First-principles data

Task: estimate the PBE+D3(BJ) result for BiSbTe₃ (space group C2/m) (C2/m order with 56% unlike pairs).
Answer: cell parameter a 20.16 Å, lattice constant b 4.319 Å, c lattice constant 7.492 Å, ρ 7.322 g/cc, average nearest-neighbor distance 3.038 Å and cell angle beta (conventional cell) 97.08 degrees

Q: What does DFT-PBEsol give for Rb2MnF4 (space group I4/mmm) (+1.5% biaxial strain in the (001) plane)?
A: The average volume per atom is 18 A^3/atom.

Q: What does SevenNet-l3i5 (machine-learned potential) give for AlGaCu (space group Fmmm) (-1.5% biaxial strain in the (001) plane) (remark: doubtful: it relaxed to a cell whose proportions differ from the given one's by over 8%)?
A: The average volume per atom is 15 A^3/atom.

Q: What does DFT-PBE give for simple cubic tin?
A: The elastic tensor component C44 is 5.17 GPa.

Q: What does DFT-PBEsol give for InNaTe₂ (space group I4/mcm)?
A: The me* is 0.23 m_0.

Q: What does WC give for NbVLi₂O₆ (space group R3) (remark: doubtful)?
A: The me* is 2.35 m_0.

As measured, Pd (Fm-3m) has a shear modulus of 44.1 GPa (polycrystal, 293 K), a Young's modulus of 121 GPa (isotropic mean value) and a longitudinal speed of sound of 4.68 km/s (polycrystal). As measured, Pd (fcc, Fm-3m) has a Poisson's ratio of 0.39 (298 K, annealed) and a transverse speed of sound of 1900 m/s.
Task: estimate the SevenNet-0 (machine-learned potential) result for hcp palladium (space group P6₃/mmc).
Answer: Voigt–Reuss–Hill shear modulus 43.69 GPa, Young's modulus (Voigt–Reuss–Hill average) 120.3 GPa, total energy with respect to the face-centered cubic phase -1.20 meV per atom, VRH Poisson's ratio 0.377, longitudinal sound velocity vl (polycrystalline) 4.398 km/s and isotropic aggregate VS 1.956 km/s

Task: estimate the DFT-PBEsol result for WV₃ (space group Fm3̄m) (remark: without LO-TO splitting).
Answer: maximum zone-center phonon frequency (no LO-TO splitting) 288 cm^-1

Task: estimate the RPBE result for Cr2NCl (space group P3m1) (remark: doubtful).
Answer: formation energy -0.3 eV/atom

Task: estimate the DFT-PBE result for SnTiBa₂O₆ (space group P4/mmm) (+1% biaxial strain in the (001) plane, other dimensions held) (remark: doubtful).
Answer: directional harmonic mean hole mass ⟨1/mh*⟩⁻¹ 1.169 m_0

Task: estimate the HSE06@PBE result for Ba2BiSbO6 (space group R-3) (-1.6% biaxial strain in the (10-10) plane).
Answer: calculated Eg^dir 4.108 eV

Q: What does PET-OMat-S+D3(BJ) (machine-learned potential) give for GaIn₃Se₂S₂ (space group P3m1) (-1.5% biaxial strain in the (0001) plane)?
A: The average volume per atom is 26 A^3/atom.

Experimentally, ZnO (phase not stated) has a band gap of 3.2 eV (probably optical gap).
Task: estimate the PBE0@PBE result for ZnO (space group P63mc).
Answer: calculated E_gap 3.2 eV

Q: What does DFT-r2SCAN give for InY₃N₄ (space group Pm3̄m)?
A: The average volume per atom is 14 A^3/atom.

Task: estimate the DFT-PBEsol result for manganese nickel nitride (Mn₃NiN) (space group Pm3̄m) (-0.75% uniaxial strain along [001]) (remark: doubtful).
Answer: mean density of states in a window of roughly ±0.2 eV centred on EF 1.053 states/eV per atom

Q: What does BLYP give for wurtzite HgS (space group P63mc) (-2.4% uniaxial strain along [11-20])?
A: The strain energy per atom is 1.948 meV per atom and the σ (uniaxial, tension positive) is -0.898 GPa.

Q: What does PET-OMAD-S (machine-learned potential) give for InGaSTe (space group Pmn21) (+3% uniaxial strain along [100], other dimensions held)?
A: The strain energy per atom is 4.308 meV per atom and the σ (uniaxial, tension positive) is 1.761 GPa.

Task: estimate the rev-vdW-DF2 result for Mo₃WSe₆Te₂ (space group P3m1) (+2% uniaxial strain along [1-100]).
Answer: average transverse strain -0.388 %

Task: estimate the CHGNet 0.3.0 (machine-learned potential) result for CrNb₃N₄ (space group Imm2) (-1.5% biaxial strain in the (010) plane).
Answer: strain energy per atom 7.885 meV per atom and mean biaxial stress (tension positive) -8.292 GPa

Experiment gives InP (P63mc) a band gap of 1.42 eV (nanostructure, 300 K, photoluminescence).
Q: What does WC give for WZ indium(III) phosphide (-3% biaxial strain in the (11-20) plane)?
A: The calculated Eg^dir is 0.733 eV.

Q: What does DFT-PBEsol give for GaAl2As3 (space group P3m1) (+2.4% biaxial strain in the (0001) plane)?
A: The calculated E_gap is 0.6 eV.

Task: estimate the DFT (LDA) result for Ta5C2N3 (space group R-3m) (at 8 GPa).
Answer: mean density of states in a window of roughly ±0.2 eV centred on EF 0.371 states/eV per atom

Q: What does WC give for ReMo₃S₈ (space group P6̄m2)?
A: The mean density of states in a window of roughly ±0.4 eV centred on EF is 0.254 states/eV per atom.

Q: What does SevenNet-l3i5 (machine-learned potential) give for Hf2Nb2TaC5 (space group R3m)?
A: The average volume per atom is 12 A^3/atom.

Q: What does EAM (force field) give for CuCoNi2 (space group R-3m)?
A: The elastic tensor component C44 is 64.12 GPa, the VRH Poisson's ratio is 0.299, the longitudinal sound velocity vl (polycrystalline) is 5.402 km/s, the isotropic aggregate VS is 2.892 km/s and the Debye characteristic temperature from elastic data is 430.1 K.

Q: What does optB88-vdW give for AuAs₃ (space group P4/mmm) (remark: doubtful)?
A: The mean density of states in a window of roughly ±0.2 eV centred on EF is 0.434 states/eV per atom and the Fermi-surface average of vF is 11.05 10⁵ m/s.

Task: estimate the HSE06@PBE result for In₂GeSiO₇ (space group Cm) (+6.75% shear strain between [001] and [010]).
Answer: calculated E_gap 4.2 eV

Q: What does DFT-PBE give for Fe₂Zr₃Sb₃P (space group P6₃/mcm)?
A: The maximum atom-resolved spin moment is 2.650 Bohr magnetons.

Q: What does PET-OMAD-S (machine-learned potential) give for HfZrW3Ti3Si8 (space group Pmm2)?
A: The average volume per atom is 15 A^3/atom.

Task: estimate the DFT-PBE result for ZrTi3O8 (space group P-4m2) (at 16 GPa).
Answer: cell parameter a 3.806 Å, c lattice constant 9.467 Å, ρ 4.394 g/cc, average nearest-neighbor distance 1.935 Å, minimum first-shell distance around Ti 1.924 Å and longest Ti bond length in the first coordination shell 1.953 Å

Q: What does DFT-PBEsol give for lithium tantalate (LiTaO₃) (space group R3̄) (R3 order with 57% unlike pairs) (remark: doubtful: it includes the strain energy of another functional's geometry)?
A: The relative energy E_rel (reference: R3c ordering) is 173.3 meV per atom.

Task: estimate the DFT-r2SCAN result for LaTiNO2 (space group I212121).
Answer: calculated Eg^dir 1.675 eV